crystal & space group & system & experiment & method & result \\
\hline
orthorhombic Mo2N (dimolybdenum nitride) & No. 58 & - & - & DFT (PBE) & total magnetic moment per atom 0.00 μB per atom \\
hexagonal SrHgCdF6 (strontium mercury cadmium fluoride) & No. 174 & - & - & derived from the RPA on the volume (on PBEsol's orbitals) & RPA mass density 7.35 g/cc \\
stannite CdCu2GeTe4 & - & - & density 6.12 g/cm³ (stannite, 300 K, X-ray) & HSEsol & calculated minimum direct band gap 0.77 eV; theoretical density 6.14 g/cc; energy relative to competing phases -8 meV per atom \\
CaFe3O(PO4)3 & P21/m & - & - & r2SCAN+U & E_f -2.40 eV/atom \\
monoclinic MnCoSiO4 & No. 9 & - & - & r2SCAN+U & largest altermagnetic band splitting 0.27 eV; mean altermagnetic band splitting 0.044 eV; energy of the lowest non-altermagnetic order relative to the lowest altermagnetic order 9.8 meV per magnetic atom \\
monoclinic Rb2FeSO4F2 & No. 4 & - & - & r2SCAN+U & maximum local magnetic moment 3.34 μB; saturation magnetic polarisation Js 0.00 T; lowest energy among non-FM spin configurations, referenced to FM -2 meV per magnetic atom \\
trigonal AlHSe & No. 156 & - & - & r2SCAN+rVV10 & E_f -0.53 eV/atom \\
rhombohedral NaTbS2 (sodium terbium sulfide) & No. 166 & - & - & r2SCAN+rVV10 & volume per atom 22.4 Å^3/atom \\
hexagonal CrF3 (chromium(III) fluoride) & No. 182 & - & - & r2SCAN+U & volume per atom 11.0 Å^3/atom \\
monoclinic Ca3Zn4Si2 (calcium zinc silicide) & No. 5 & spin-unpolarized & - & r2SCAN meta-GGA & theoretical density 4.06 g/cc; cohesive energy per atom 2.78 eV/atom; DOS at the Fermi level 0.40 per eV per atom \\
orthorhombic NaAcRe2O6 (sodium actinium rhenium oxide) & No. 51 & - & - & r2SCAN meta-GGA & theoretical density 9.51 g/cc; energy relative to competing phases 121 meV per atom; cohesive energy per atom 5.85 eV/atom \\
tetragonal intermetallic Hf3Ga2 & No. 127 & - & - & DFT (PBE) & theoretical density 11.54 g/cc; energy relative to competing phases 10 meV per atom; cohesive energy per atom 5.34 eV/atom; DOS at the Fermi level 1.08 per eV per atom \\
Pd2AuAl & P4/mmm & - & - & r2SCAN meta-GGA & E_f -0.64 eV/atom \\
NaZnP & P63/mmc & - & - & DFT (PBE) & calculated minimum direct band gap 0.99 eV \\
orthorhombic HfSnSe3 (hafnium tin selenide) & No. 62 & - & - & r2SCAN+rVV10 & total magnetic moment per atom 0.00 μB per atom \\
monoclinic GeSi2O6 & No. 15 & - & - & DFT (PBE) & total magnetic moment per atom 0.00 μB per atom \\
MnFe2O4 & Imma & element: Mn & - & PBEsol+U+V & average U value from linear response theory 6.95 eV; mean linear-response V (metal–ligand) 0.91 eV; d-orbital contribution to the valence band maximum from PBEsol+U+V 32 % \\
orthorhombic NbPtB (niobium platinum boride) & No. 62 & - & - & r2SCAN meta-GGA & E_f -0.64 eV/atom \\
tetragonal BaY3H5 (barium yttrium hydride) & No. 129 & - & - & HSE06 hybrid DFT & calculated VBM–CBM gap 0.00 eV \\
Zr3Co & Cmcm & no spin & - & r2SCAN meta-GGA & E_f -0.13 eV/atom \\
BaAl4S7 & Fmm2 & - & BaAl4S7 (Pmn21): volume 22.61 Å³/atom (293 K, diffraction) & r2SCANh & volume per atom 22.8 Å^3/atom \\
orthorhombic NaSi2N3 & No. 36 & - & - & derived from r2SCAN and from AFQMC on cohesion (with the RPA's size correction) & AFQMC cohesive energy density 0.514 eV/Å³ \\
tetragonal Cr3Ir4O14 (chromium iridium oxide) & No. 136 & - & - & r2SCAN+U & E_f -1.52 eV/atom \\
tetragonal Na2LiVO4 (sodium lithium vanadium oxide) & No. 82 & - & - & r2SCAN meta-GGA & calculated VBM–CBM gap 4.29 eV \\
monoclinic LiBaZr2F11 (lithium barium zirconium fluoride) & No. 12 & - & - & r2SCAN meta-GGA & total magnetic moment per atom 0.00 μB per atom \\
TlAuTe2 & P4/mbm & - & - & r2SCAN+rVV10 & theoretical density 8.64 g/cc; energy relative to competing phases 7 meV per atom; cohesive energy per atom 2.97 eV/atom; DOS at the Fermi level 0.04 per eV per atom \\
RbLu2ScO5 & P-6m2 & - & - & r2SCAN+rVV10 & E_f -3.48 eV/atom \\
rhombohedral Ni12GeSi6 & No. 166 & - & - & DFT (PBE) & calculated VBM–CBM gap 0.00 eV \\
hexagonal intermetallic W2OsBe3 & No. 194 & - & - & r2SCAN meta-GGA & theoretical density 13.86 g/cc; energy relative to competing phases 109 meV per atom; cohesive energy per atom 6.08 eV/atom; DOS at the Fermi level 0.30 per eV per atom \\
tetragonal Fe2HfO4 (iron hafnium oxide) & No. 88 & - & - & r2SCAN meta-GGA & E_f -2.27 eV/atom \\
chalcopyrite FeAgSe2 & - & - & - & r2SCAN linear response & width of the magnon spectrum calculated by linear response 143 meV; Weiss temperature from linear-response exchange parameters -1138 K; spin-wave velocity vsw from linear-response theory 60.3 km s⁻¹; linear-response MFA antiferromagnetic transition temperature T_N 1136 K \\
tetragonal Gd2CrS4 (gadolinium chromium sulfide) & No. 122 & - & - & DFT (PBE) & maximum local magnetic moment 6.81 μB; saturation magnetic polarisation Js 0.67 T; lowest energy among non-FM spin configurations, referenced to FM -37 meV per magnetic atom \\